{"compound": "Sc2Ni3Rh3B4", "space_group": "Cmmm", "method": "HSE", "cell volume per atom [Å³/atom]": 11}
{"compound": "TiMnAl2", "space_group": "P4/mmm", "method": "HSE", "remark": "doubtful", "cell volume per atom [Å³/atom]": 16}
{"compound": "BaSrTe2O6", "space_group": "R-3", "method": "HISS", "cell volume per atom [Å³/atom]": 19}
{"compound": "AgCuZnPbTe4", "space_group": "I-4", "method": "GGA-PBEsol", "cell volume per atom [Å³/atom]": 30}
{"compound": "Na2LiInBr2Cl4", "space_group": "P1", "system": "+0.8% [100] uniaxial strain", "method": "PET-OMat-S (machine-learned potential)", "cell volume per atom [Å³/atom]": 28}
{"compound": "In4AlP5", "space_group": "R3m", "method": "r²SCAN", "cell volume per atom [Å³/atom]": 25}
{"compound": "MnCo3Ga4", "space_group": "P4/mmm", "system": "+1% uniaxial strain along [001]", "method": "HISS", "cell volume per atom [Å³/atom]": 13}
{"compound": "CsRbPb2I6", "space_group": "Pmn21", "method": "GGA-PBEsol", "cell volume per atom [Å³/atom]": 43}
{"compound": "VMo6", "space_group": "R-3m", "method": "N12", "cell volume per atom [Å³/atom]": 15}
{"compound": "Ta4Pt3", "space_group": "P6/mmm", "method": "r²SCAN", "cell volume per atom [Å³/atom]": 17}
{"compound": "LaScO3", "space_group": "P21/m", "method": "r2SCAN+rVV10", "cell volume per atom [Å³/atom]": 16, "experiment": "LaScO3 (Pnma): volume = 13.31 Å³/atom (diffraction)"}
{"compound": "MoNiGa", "space_group": "I4mm", "method": "r2SCAN+rVV10", "cell volume per atom [Å³/atom]": 13}
{"compound": "YN (yttrium nitride)", "space_group": "P63/mmc", "method": "PET-MAD-S 1.6 (machine-learned potential)", "cell volume per atom [Å³/atom]": 17, "experiment": "YN (Fm-3m): volume = 14.50 Å³/atom (diffraction)"}
{"compound": "SrNi2Sb2", "space_group": "P-3m1", "method": "r²SCAN", "cell volume per atom [Å³/atom]": 23}
{"compound": "BaF2", "space_group": "P-62m", "method": "GGA-PBEsol", "cell volume per atom [Å³/atom]": 17, "experiment": "BaF2 (Fm-3m): volume = 19.86 Å³/atom (diffraction)"}
{"compound": "ScHfRh2", "space_group": "Fm-3m", "method": "GGA-PBEsol", "cell volume per atom [Å³/atom]": 17}
{"compound": "Na2CaGeCl6", "space_group": "R3", "system": "biaxial ε∥ = -0.75%, (0001) plane", "method": "r²SCAN", "cell volume per atom [Å³/atom]": 26}
{"compound": "SrGeSO6", "space_group": "P312", "method": "GGA-PBEsol", "cell volume per atom [Å³/atom]": 12}
{"compound": "Ta10VCr", "space_group": "C2/m", "method": "PET-OMat-S (machine-learned potential)", "cell volume per atom [Å³/atom]": 17}
{"compound": "LiYSe2", "space_group": "P-3m1", "method": "BLYP", "cell volume per atom [Å³/atom]": 25}
{"compound": "LaCu2B2C", "space_group": "I4/mmm", "method": "r2SCAN+SOC", "cell volume per atom [Å³/atom]": 13}
{"compound": "Cd5HgSe6", "space_group": "P31m", "method": "GGA-PBEsol", "cell volume per atom [Å³/atom]": 28}
{"compound": "Cs2Li2SeTe", "space_group": "P4mm", "method": "SevenNet-0 (machine-learned potential)", "cell volume per atom [Å³/atom]": 33}
{"compound": "Y4Ga3Si", "space_group": "Cm", "method": "HSE", "cell volume per atom [Å³/atom]": 23}
{"compound": "Cu2ZnI2Cl2", "space_group": "Cmm2", "method": "MS-B86bl", "cell volume per atom [Å³/atom]": 28}
{"compound": "Ta3Nb2Rh", "space_group": "P4/mmm", "method": "AM05", "cell volume per atom [Å³/atom]": 17}
{"compound": "SrInP", "space_group": "P3m1", "method": "GGA-PBEsol", "cell volume per atom [Å³/atom]": 27}
{"compound": "Au6Zn2Cu", "space_group": "P-1", "method": "GGA-PBEsol", "cell volume per atom [Å³/atom]": 16}
{"compound": "CoRh2Ni", "space_group": "I-4m2", "method": "GGA-PBEsol", "cell volume per atom [Å³/atom]": 12}
{"compound": "YNbN2", "space_group": "P63/mmc", "system": "biaxial ε∥ = +3%, (0001) plane", "method": "optB86b-vdW", "cell volume per atom [Å³/atom]": 13}
{"compound": "WSi", "space_group": "Amm2", "method": "HSE", "cell volume per atom [Å³/atom]": 15}
{"compound": "Ti6Ga2C", "space_group": "P-62m", "method": "DFT-LDA", "cell volume per atom [Å³/atom]": 14}